Calculated properties

With r²SCAN, we obtain for ordered Sr0.5Ca0.5Os2As2 (Cmmm, no. 65) a V/N of 19.4 Å3/atom.
With r²SCAN, we obtain for Li4SnS4 (I222, no. 23) a V/N of 20.5 Å3/atom.
Calculations on LiAlF4 (Pnc2, no. 30) with HSE06 yield a V/N of 9.7 Å3/atom.
Calculations on Ni3SeS (R3, no. 146) with PBE yield a V/N of 14.3 Å3/atom.
With r2SCAN+U, we obtain for Na4MnFeO6 (C2, no. 5) a V/N of 10.5 Å3/atom.
Calculations on ordered Cs0.5Li1.5ZnSe2 (Imm2, no. 44) with r²SCAN yield a V/N of 23.4 Å3/atom.
Calculations on hexagonal K3Bi (P63/mmc) with r2SCAN+rVV10 yield a V/N of 44.1 Å3/atom. When K3Bi (P63/mmc) is measured, the volume is 45.17 Å³/atom (diffraction).
Calculations on Li4Fe3O8 (P4332) with r2SCAN+U yield a V/N of 9.3 Å3/atom.